Calculated properties

Q: What does PET-OMAD-S (machine-learned potential) give for orthorhombic distrontium silicide [No. 62]?
A: The energy of formation is -0.40 eV/atom.
Measurements on Sr2Si (Pnma) find a formation enthalpy of -119.1 kJ/mol (powder, 298 K, Knudsen effusion mass spectrometry and weight loss).

Q: What does PBEsol+D3(BJ) give for Cd3HgTe2S2 [No. 8] (remark: doubtful: it includes the strain energy of another functional's geometry)?
A: The energy of mixing from Cd3HgTe4 and Cd3HgS4 in the Cm structure is 43.10 meV/atom.

Task: estimate the PBE result for the (010) surface of sinoite (disilicon dinitride oxide) (11.1 Å thick layer).
Answer: surface energy 2.02 J/m2

Task: estimate the PBE result for a (110) film of HgTe (about 7 Å thick).
Answer: lattice constant a 4.699 Å, lattice constant b 6.645 Å, mean distance to the nearest neighbour 2.825 Å and height between the outermost atoms 5.059 Å

Q: What does rSCAN give for a sheet of Nb4Se5S3?
A: The density of states within about 0.4 eV of the Fermi level is 0.611 states/eV per atom.

Q: What does PBE give for monoclinic gallia?
A: The lattice constant a is 12.47 Å, the lattice constant b is 3.088 Å, the lattice constant c is 5.883 Å and the β of the conventional cell is 103.7 °.
As measured, Ga2O3 (C2/m) has a = 4.982, c = 13.433 Å (298 K, on the paper's own axes).

Task: estimate the PBEsol result for hcp scandium.
Answer: volume 23.6 Å³/atom
As measured, it has a volume of 24.97 Å³/atom (diffraction).

Task: estimate the MACE-MPA-0 (machine-learned potential) result for RbO3Br [No. 160] (remark: doubtful: it relaxed to a cell whose proportions differ from the given one's by over 8%).
Answer: volume 20.5 Å³/atom

Q: What does r2SCAN give for a delta-Pd2Al3(0001) slab [No. 164] (10.4 Å thick layer) (remark: doubtful: it includes the strain energy of another functional's geometry)?
A: The surface energy is 1.57 J/m2.

Q: What does PBEsol give for Mn4Si3Ge [No. 146]?
A: The energy of formation is -0.46 eV/atom.

Q: What does PBE+D3 give for MgCdHgTe3 [No. 21]?
A: The hole mass (harmonic mean over directions) is 0.195 m_e and the energy of mixing from MgHg2Te3 and MgCd2Te3 in the I-4m2 structure is -0.358 meV/atom.

Q: What does HSE06@PBE give for an InGaN2(100) slab [No. 31] (8.5 Å thick layer)?
A: The electron affinity is 4.55 eV.

Task: estimate the WC result for the (001) surface of Cu (copper) [No. 225] (14.3 Å thick layer).
Answer: computed band gap 0.00 eV
Experimentally, bulk Cu (Fm-3m) has a band gap of 0 eV (a metal, no gap).

Task: estimate the PBE+D4 result for a sheet of In2TeSe [R3m] (1 layer).
Answer: computed smallest direct gap 1.159 eV

Task: estimate the r2SCAN result for the (100) surface of FeB-type HfSi [Pnma] (13.7 Å film).
Answer: work function 2.68 eV

Task: estimate the PBE result for a rock-salt potassium fluoride(110) slab (16.9 Å thick layer) (remark: doubtful: it includes the strain energy of another functional's geometry).
Answer: surface energy 0.39 J/m2

Task: estimate the HSE06 result for a (110) film of SiO2 (silicon dioxide) (thickness ≈ 11 Å, S substituted for the outermost O).
Answer: ionization energy 7.89 eV

Q: What does PBEsol give for the point defect Hg(In) in YScInN3 [No. 156] (on 1 of 4 sublattice sites)?
A: The computed widest gap near the Fermi level is 0.988 eV and the computed gap between filled and empty levels is 0.000 eV.

Q: What does SCAN give for CrF3 (chromium trifluoride) [No. 167]?
A: The largest spin moment on one atom is 2.838 μB.
In experiments on it, the ordered moment is 3 μB (for Cr, 4.2 K).

Task: estimate the revTPSS result for Sn2GeSeTe2 [No. 156] (remark: doubtful: the gap is so narrow that the bands may be inverted).
Answer: hole mass (harmonic mean over directions) 0.149 m_e

Task: estimate the LDA result for the neutral point defect Cl(i) in Cs2ClI [No. 166] (periodic cell with 28 atoms).
Answer: largest shift of a host atom 0.345 Å

Task: estimate the PBE result for CaMg3F8 [No. 221] (remark: doubtful: the cell and its end members may not have kept one structure).
Answer: energy of mixing from CaF2 and MgF2 in the Fm-3m structure 34.89 meV/atom

Task: estimate the WC result for a CuInSSe(11-20) slab [No. 156] (6.0 Å thick layer) (remark: doubtful: it includes the strain energy of another functional's geometry).
Answer: surface energy 0.36 J/m2

Task: estimate the PBEsol result for a ZrNiGe2(100) slab [No. 31] (3.9 Å thick layer).
Answer: density of states within about 0.2 eV of the Fermi level 0.638 states/eV per atom

Q: What does MACE-MPA-0 (machine-learned potential) give for Zn4Hg4S4TeSe3 [No. 156]?
A: The volume is 26.1 Å³/atom.

Task: estimate the WC result for the point defect P(O) in titania-II [No. 60] (on 1 of 16 sublattice sites).
Answer: net spin moment of the cell 1 μB and largest spin moment on one atom 0.208 μB

Task: estimate the PET-OMat-S (machine-learned potential) result for the (100) surface of ScNbSi2 [Pmn21] (5.5 Å film).
Answer: surface energy 1.64 J/m2

Task: estimate the MACE-MPA-0 (machine-learned potential) result for La2Co3 [No. 64].
Answer: energy of formation -0.09 eV/atom

Q: What does PBE give for Al3P2As [No. 31]?
A: The lowest optical phonon at the zone centre (negative if imaginary) is 80.28 cm⁻¹ and the mean electronic relative permittivity is 8.589.

Task: estimate the PBEsol result for the (100) surface of HfSiO [P4/nmm] (6.5 Å film).
Answer: mean distance to the nearest neighbour 2.208 Å, distance between the film's outermost nuclei 5.428 Å and shortest distance between two atoms 2.003 Å

Task: estimate the PBE result for a CuPt-ordered GaAlAs2(11-20) slab [No. 160] (8.0 Å thick layer).
Answer: computed smallest direct gap 1.479 eV

Q: What does PBEsol give for the (001) surface of CoB (cobalt monoboride) [No. 62] (5.8 Å thick layer)?
A: The work function is 5.16 eV.